DFT results

1. ordered In0.5Ga0.5Se [I222]: PET-MAD-S 1.6 (machine-learned potential) (remark: without LO-TO splitting) top optical phonon 255 cm⁻¹
2. La2Co2I [P-6m2]: PET-OMat-S (machine-learned potential) (remark: without LO-TO splitting) top optical phonon 221 cm⁻¹
3. rock-salt SnTe, (110) plane strained biaxially by -2%: revPBE (remark: without LO-TO splitting) top optical phonon 31 cm⁻¹ [experiment: unstrained SnTe (rock salt, Fm-3m): zone-centre TO phonon = 3.2 meV (4 K)]
4. wurtzite GaSb [P63mc]: DFT (PBE) (remark: without LO-TO splitting) top optical phonon 211 cm⁻¹ [experiment: GaSb (F-43m): highest zone-centre phonon = 226 cm⁻¹ (by Raman scattering, on a bulk sample)]
5. SnO2 [P3221]: PET-OMAD-S+D3(BJ) (machine-learned potential) (remark: without LO-TO splitting) top optical phonon 738 cm⁻¹ [experiment: SnO2 (rutile, P42/mnm): highest zone-centre phonon = 779.5 cm⁻¹ (powder, 80 K, Raman spectroscopy)]
6. SnO, freestanding sheet, uniaxial strain of +1.2% parallel to the shortest primitive vector: PET-OMAD-S (machine-learned potential) (remark: without LO-TO splitting) top optical phonon 468 cm⁻¹
7. CoAgInSb [Pmn21]: PET-OMat-S (machine-learned potential) (remark: without LO-TO splitting) top optical phonon 232 cm⁻¹
8. ordered Sn0.125Si0.875 [R3]: DFT (PBE) (remark: without LO-TO splitting) top optical phonon 459 cm⁻¹
9. trigonal Te, (0001) plane strained biaxially by -2%: PBEsol+D3(BJ) (remark: without LO-TO splitting) top optical phonon 119 cm⁻¹ [experiment: unstrained Te (trigonal, P3121): highest zone-centre phonon = 140 cm⁻¹ (300 K, Raman scattering)]
10. cubic BAs, sheared by +3.38% between the [001] and [110] axes: DFT (PBEsol) (remark: without LO-TO splitting) top optical phonon 707 cm⁻¹ [experiment: unstrained BAs (zinc blende, F-43m): highest zone-centre phonon = 697.7 cm⁻¹ (single crystal, Raman spectroscopy)]
11. zinc-blende ZnTe: MACE-MPA-0 (machine-learned potential) (remark: without LO-TO splitting) top optical phonon 166 cm⁻¹ [experiment: highest zone-centre phonon = 177 cm⁻¹ (zinc blende, single crystal, 300 K, off-resonance Raman)]
12. Sc2Se2Te, sheet: MACE-MPA-0+D3(BJ) (machine-learned potential) (remark: without LO-TO splitting) top optical phonon 283 cm⁻¹
13. Cd2SnGeO6 [R3], on the lattice of Cu2SnGeO6: DFT (PBEsol) (remark: without LO-TO splitting) top optical phonon 847 cm⁻¹
14. Ba2ScTaO6 [P4/mmm]: DFT (PBEsol) (remark: without LO-TO splitting) top optical phonon 751 cm⁻¹
15. calcite CaCO3 [R-3c]: r2SCAN meta-GGA (remark: without LO-TO splitting) top optical phonon 1443 cm⁻¹ [experiment: CaCO3 (calcite, R-3c): highest zone-centre phonon = 1440 cm⁻¹ (powder, film, micro-Raman)]
16. tetragonal SrC2 [I4/mmm]: DFT (PBEsol) (remark: without LO-TO splitting) top optical phonon 1861 cm⁻¹ [experiment: highest zone-centre phonon = 1852 cm⁻¹ (Raman)]
17. Ge4C [Imma]: DFT-LDA (remark: without LO-TO splitting) top optical phonon 666 cm⁻¹
18. BaLaZr2O6 [Fm-3m]: DFT-LDA (remark: without LO-TO splitting) top optical phonon 812 cm⁻¹
19. InGaN2 [P3m1], -1% biaxial strain in the (10-10) plane: DFT (PBEsol) (remark: without LO-TO splitting) top optical phonon 658 cm⁻¹
20. ordered CdS0.5Se0.25Te0.25 [Cmmm]: PET-OMAD-S (machine-learned potential) (remark: without LO-TO splitting) top optical phonon 196 cm⁻¹
21. CuAu-type In0.5Ga0.5P, (001) plane strained biaxially by -1.5%: DFT (PBE) (remark: without LO-TO splitting) top optical phonon 334 cm⁻¹ [experiment: unstrained In0.5Ga0.5P (alloy, F-43m): highest zone-centre phonon = 372 cm⁻¹ (infrared transmission)]
22. Ca2TiNiO6 [P4/mmm]: PET-OMat-S (machine-learned potential) (remark: without LO-TO splitting) top optical phonon 726 cm⁻¹
23. Ag2S [Cmcm], +2.4% biaxial strain in the (100) plane: DFT (PBEsol) (remark: without LO-TO splitting) top optical phonon 306 cm⁻¹
24. wurtzite AlAs [P63mc], -0.75% uniaxial strain along [1-100]: DFT-LDA (remark: without LO-TO splitting) top optical phonon 365 cm⁻¹ [experiment: unstrained AlAs (zinc blende, F-43m): highest zone-centre phonon = 363 cm⁻¹ (Raman)]